{"formula": "CuAg2Mo2", "sg": "I4mm", "xc": "EAM (force field)", "remark": "doubtful: it relaxed to a cell whose proportions differ from the given one's by over 8%", "elastic constant C44 [GPa]": 60.11, "Poisson's ratio (Hill average)": 0.364, "longitudinal speed of sound in a polycrystal [km/s]": 4.238, "transverse speed of sound in a polycrystal [km/s]": 1.960, "elastic Debye temperature [K]": 258.5}
{"formula": "Al4CuSi", "sg": "R-3m", "xc": "PET-OMat-S (machine-learned potential)", "elastic constant C44 [GPa]": 26.01, "Poisson's ratio (Hill average)": 0.331, "longitudinal speed of sound in a polycrystal [km/s]": 6.113, "transverse speed of sound in a polycrystal [km/s]": 3.075, "elastic Debye temperature [K]": 399.3}
{"formula": "Ti5C2N3", "sg": "P-6m2", "xc": "PET-OMat-S (machine-learned potential)", "elastic constant C44 [GPa]": 37.72, "Poisson's ratio (Hill average)": 0.313, "lab value": "Ti5C2N3 (alloy, Fm-3m): Poisson's ratio = 0.212 (298 K, sound velocity)"}
{"formula": "CTAS (Ca3Al3Si2TaO14)", "xc": "SevenNet-0 (machine-learned potential)", "elastic constant C44 [GPa]": 36.97, "highest zone-centre vibration of the computed cell [cm⁻¹]": 962.9, "Poisson's ratio (Hill average)": 0.320, "longitudinal speed of sound in a polycrystal [km/s]": 6.318, "transverse speed of sound in a polycrystal [km/s]": 3.254, "elastic Debye temperature [K]": 469.8}
{"formula": "Fe5Ge", "sg": "P-3m1", "xc": "PET-OMat-S (machine-learned potential)", "elastic constant C44 [GPa]": 57.57, "Poisson's ratio (Hill average)": 0.297, "longitudinal speed of sound in a polycrystal [km/s]": 5.213, "transverse speed of sound in a polycrystal [km/s]": 2.803, "elastic Debye temperature [K]": 410.5}
{"formula": "CdMnV", "sg": "I4mm", "xc": "MACE-MPA-0 (machine-learned potential)", "elastic constant C44 [GPa]": 72.54, "Poisson's ratio (Hill average)": 0.254, "longitudinal speed of sound in a polycrystal [km/s]": 4.631, "transverse speed of sound in a polycrystal [km/s]": 2.659, "elastic Debye temperature [K]": 355.0}
{"formula": "CuAuSn", "sg": "R-3m", "xc": "PET-MAD-S 1.6 (machine-learned potential)", "elastic constant C44 [GPa]": 9.51, "Poisson's ratio (Hill average)": 0.407, "longitudinal speed of sound in a polycrystal [km/s]": 3.254, "transverse speed of sound in a polycrystal [km/s]": 1.286, "elastic Debye temperature [K]": 162.3}
{"formula": "Zn2In3", "sg": "P-3m1", "xc": "MACE-MPA-0 (machine-learned potential)", "remark": "doubtful: it relaxed to a cell whose proportions differ from the given one's by over 8%", "elastic constant C44 [GPa]": 2.91, "Poisson's ratio (Hill average)": 0.466, "longitudinal speed of sound in a polycrystal [km/s]": 2.451, "transverse speed of sound in a polycrystal [km/s]": 0.615, "elastic Debye temperature [K]": 72.68}